DFT results

When tetragonal yttrium oxyfluoride is calculated with DFT-r2SCAN, the modulus of rigidity (G) is 57 GPa and the Young modulus is 150 GPa.
We ran DFT-r2SCAN on NaBa2WO4N in P4mm and found that its modulus of rigidity (G) is 46 GPa and its Young modulus is 117 GPa.
When HfMoTe2S2 in P3m1, #156 is calculated with DFT-r2SCAN, the modulus of rigidity (G) is 16 GPa and the Young modulus is 40 GPa.
We ran DFT-r2SCAN on Hf6Ni5Sb8 in I-4, #82 and found that its modulus of rigidity (G) is 67 GPa and its Young modulus is 170 GPa.
We ran r2SCAN+U on CuTaO3 in R-3c, #167 and found that its modulus of rigidity (G) is 86 GPa.
We ran DFT-r2SCAN on AlBO3 in C2/c and found that its modulus of rigidity (G) is 41 GPa and its Young modulus is 107 GPa.
We ran DFT-PBEsol on YHg2 in P-62m, #189 and found that its modulus of rigidity (G) is 41 GPa and its Young modulus is 104 GPa.
We ran DFT-r2SCAN on Ag2BiZn2AlTe2O12 in I41/acd, #142 and found that its modulus of rigidity (G) is 49 GPa and its Young modulus is 130 GPa.
We ran r2SCAN+rVV10 on As2O2S in P1, #1 and found that its modulus of rigidity (G) is 8 GPa and its Young modulus is 21 GPa.
We ran DFT-r2SCAN on Mg2Cd2InAsSe4 in R3m, #160 and found that its modulus of rigidity (G) is 19 GPa and its Young modulus is 50 GPa.
We ran DFT-r2SCAN on LaAg4Cd7 in I-4 and found that its modulus of rigidity (G) is 15 GPa and its Young modulus is 43 GPa.
When ThPa3C4 in Cmmm, #65 is calculated with DFT-PBEsol, the modulus of rigidity (G) is 82 GPa and the Young modulus is 212 GPa.
We ran r2SCAN+rVV10 on AgCuAl2Te4 in I-4, #82 and found that its modulus of rigidity (G) is 21 GPa and its Young modulus is 57 GPa.
When Na3BiSe3 in P213 is calculated with r2SCAN+rVV10, the modulus of rigidity (G) is 15 GPa and the Young modulus is 36 GPa.
We ran DFT-r2SCAN on Be7SiN6 in P-4m2 and found that its modulus of rigidity (G) is 180 GPa and its Young modulus is 423 GPa.
We ran DFT-r2SCAN on Zr6CBr12 in R-3, #148 and found that its modulus of rigidity (G) is 17 GPa and its Young modulus is 40 GPa.
We ran r2SCAN+rVV10 on Nd2BiTe4 in Imma, #74 and found that its modulus of rigidity (G) is 18 GPa and its Young modulus is 46 GPa.
When NaCaTiV3Co4Sb6 in Pm is calculated with DFT-r2SCAN, the modulus of rigidity (G) is 46 GPa and the Young modulus is 116 GPa.
We ran r2SCAN+rVV10 on La4O4TeSe in Cmmm, #65 and found that its modulus of rigidity (G) is 35 GPa and its Young modulus is 92 GPa.
We ran r2SCAN+rVV10 on In3Se4 in P1, #1 and found that its modulus of rigidity (G) is 15 GPa and its Young modulus is 38 GPa.
When O3-lithium cobalt oxide is calculated with r2SCAN+U, the modulus of rigidity (G) is 105 GPa and the Young modulus is 260 GPa. Measurements on LiCoO2 (R-3m) find a shear modulus of 80 GPa (pulse-echo ultrasound) and a Young's modulus of 198 GPa (pulse-echo ultrasound).
When Zn3BeSe4 in I-42m is calculated with r2SCAN+rVV10, the modulus of rigidity (G) is 35 GPa and the Young modulus is 90 GPa.
When BeGeB22As24 in P-42m is calculated with r2SCAN+rVV10, the modulus of rigidity (G) is 126 GPa and the Young modulus is 288 GPa.
We ran r2SCAN+U on YNi2ScO7 in Imma, #74 and found that its modulus of rigidity (G) is 128 GPa and its Young modulus is 321 GPa.
When Fe2GaAl2Te2 in P-3m1, #164 is calculated with DFT-r2SCAN, the modulus of rigidity (G) is 19 GPa and the Young modulus is 48 GPa.
When MgMo2N4H2 in P-3m1 is calculated with r2SCAN+rVV10, the modulus of rigidity (G) is 104 GPa and the Young modulus is 247 GPa.
When LaPaO4 in R-3m, #166 is calculated with DFT-r2SCAN, the modulus of rigidity (G) is 80 GPa and the Young modulus is 210 GPa.
When LiMgO in P-3m1 is calculated with DFT-r2SCAN, the modulus of rigidity (G) is 22 GPa and the Young modulus is 58 GPa.
We ran r2SCAN+D4 on SiS in Pnma and found that its modulus of rigidity (G) is 21 GPa and its Young modulus is 52 GPa.
We ran DFT-r2SCAN on ordered Mg0.625Zn0.375Se2 in R-3, #148 and found that its modulus of rigidity (G) is 33 GPa and its Young modulus is 83 GPa.
We ran DFT-r2SCAN on indium tellurate (In2TeO6) in P42/mnm, #136 and found that its modulus of rigidity (G) is 79 GPa and its Young modulus is 208 GPa.
We ran DFT-r2SCAN on Ga4SnO8 in C2/m, #12 and found that its modulus of rigidity (G) is 73 GPa and its Young modulus is 190 GPa.